Calculated properties

formula	symmetry	case	method	remark	result	lab value
TaNbCN	Cm	-1.2% uniaxial strain along [100]	DFT (r2SCAN)	-	density of states within about 0.2 eV of the Fermi level 0.506 states/eV per atom; mean Fermi velocity 3.478 10⁵ m/s	-
VSSe	P-6m2, no. 187	-2% (0001) biaxial strain	DFT-PBE	-	density of states within about 0.2 eV of the Fermi level 0.673 states/eV per atom; spin polarisation near the Fermi level -12.24 %; largest spin moment on one atom 0.501 μB	-
1T-TaS2	P-3m1	-	PBE+D3(BJ)	-	density of states within about 0.2 eV of the Fermi level 0.468 states/eV per atom; mean Fermi velocity 5.560 10⁵ m/s; Drude plasma energy (mean over directions) 4.847 eV; Drude plasma energy (in the basal plane) 5.662 eV; Drude plasma energy (along c) 2.523 eV; resistivity times mean free path, ρλ (mean over directions) 12.68 10⁻¹⁶ Ω m²	TaS2 (P63/mmc): plasma energy 2.98 eV (single crystal, in the basal plane, in-plane reflectivity), plasma energy 2.98 eV (roughly, in the basal plane, from the integrated optical conductivity, on a single crystal)
WRuIrCo	Pmmm, no. 47	ε_[100] = -0.75%, uniaxial	DFT (r2SCAN)	-	density of states within about 0.2 eV of the Fermi level 0.479 states/eV per atom; mean Fermi velocity 5.000 10⁵ m/s	-
Ba₂ZrTaO₆	P4/mmm, no. 123	ε_[100] = +1%, uniaxial	DFT-PBEsol	-	density of states within about 0.2 eV of the Fermi level 0.184 states/eV per atom; energy relative to the unstrained cell 1.421 meV/atom; uniaxial stress, positive in tension 3.010 GPa	-
Hg₂AsF	P3m1, no. 156	-	PBE+D3(BJ)	-	density of states within about 0.2 eV of the Fermi level 0.305 states/eV per atom; mean Fermi velocity 6.169 10⁵ m/s	-
Ag₅CuGe₂	Pm, no. 6	-	LAK	doubtful: the k-mesh, or the interpolation on it, may be too coarse	density of states within about 0.2 eV of the Fermi level 0.254 states/eV per atom	-
NbTi₂O₆	P-3m1, no. 164	-	DFT (r2SCAN)	-	density of states within about 0.2 eV of the Fermi level 0.566 states/eV per atom; spin polarisation near the Fermi level 99.61 %; largest spin moment on one atom 0.277 μB	-
TaNb₄N₅	Amm2, no. 38	(010) in-plane biaxial strain of +2.4%, no out-of-plane cell relaxation	DFT-PBEsol	-	density of states within about 0.2 eV of the Fermi level 0.084 states/eV per atom; energy relative to the unstrained cell 30.51 meV/atom; mean in-plane stress, positive in tension 18.52 GPa	-
SmLa	R-3m	-	DFT-PBE	-	density of states within about 0.2 eV of the Fermi level 4.414 states/eV per atom; spin polarisation near the Fermi level 64.89 %; largest spin moment on one atom 5.632 μB	-
Pb₂SbVO₆	Pmm2, no. 25	-	revPBE	-	density of states within about 0.2 eV of the Fermi level 0.291 states/eV per atom; spin polarisation near the Fermi level 81.16 %; largest spin moment on one atom 1.152 μB	-
CuTlF₄	R-3m, no. 166	-	vdW-DF-cx	-	density of states within about 0.2 eV of the Fermi level 0.726 states/eV per atom; spin polarisation near the Fermi level -80.21 %; largest spin moment on one atom 0.368 μB	-
MoReS₄	-	atomically thin sheet, +1% in-plane uniaxial strain perpendicular to the shortest lattice vector	WC	-	density of states within about 0.2 eV of the Fermi level 0.554 states/eV per atom	-
Pt₂Ge	P6₃/mmc, no. 194	keeping the Co₂Ge lattice	DFT-PBE	-	density of states within about 0.2 eV of the Fermi level 0.405 states/eV per atom	-
WMo₃	Cmmm, no. 65	ε_[010] = -1.5%, uniaxial	DFT (r2SCAN)	-	density of states within about 0.2 eV of the Fermi level 0.547 states/eV per atom; mean Fermi velocity 7.578 10⁵ m/s; uniaxial stress, positive in tension -4.706 GPa	-
beta′-AgZn	Pm-3m	+2% biaxial strain in the (001) plane	MS2	-	density of states within about 0.2 eV of the Fermi level 0.245 states/eV per atom; mean Fermi velocity 14.08 10⁵ m/s	-